Q: What does LDA (VWN) give for a 2D sheet of BiTeCl (space group P63mc) (1 layer)?
A: The calculated band gap is 1.7 eV.
Experiment gives bulk BiTeCl (polar hexagonal layered, P63mc) a band gap of 0.7 eV (optical spectroscopy).

Task: estimate the PBEsol result for a sheet of VCr2Se2Te4.
Answer: calculated band gap 0.0 eV

Q: What does PBE give for CoNiSi (space group Pmn21)?
A: The calculated band gap is 0.0 eV.

Task: estimate the rev-vdW-DF2 result for A15 Nb3Al (space group Pm-3n).
Answer: calculated band gap 0.0 eV
In the lab, it shows a band gap of 0 eV (a metal, no gap).